Calculated properties

## skutterudite cobalt triantimonide, P = 0.5 GPa
HSE06 results
volume: 22.6 Å³/atom
experimental value: CoSb3 (Im-3) at ambient pressure: volume 23.69 Å³/atom (diffraction)

## Rb2BaSnI6 (space group R3)
PBEsol results
static dielectric constant: 9.6

## Au3Ag (space group Pmm2), P = 1.5 GPa
PET-OMat-S (machine-learned potential) results
remark: without LO-TO splitting
highest zone-center phonon frequency: 148 cm-1

## ZrZnGa2 (space group P4/mmm), P = 1.5 GPa
LDA+SOC results
calculated band gap: 0.00 eV